Computed values

rigid-ion Morse (force field) run on CaSnO3 (calcium metastannate) (R3m) finished: volume = 13.0 Å³/atom [experiment: CaSnO3 (Pm-3m): volume = 10.97 Å³/atom (diffraction)]
PBEsol+D3 run on GaAlP2 (Cm), -1.2% [010] uniaxial strain finished: volume = 20.2 Å³/atom
PBEsol run on Zr3CN2 (C2/m), C2/m order with 50% unlike pairs finished: volume = 12.1 Å³/atom
PBE run on Y3Pd4 (R-3) finished: volume = 20.9 Å³/atom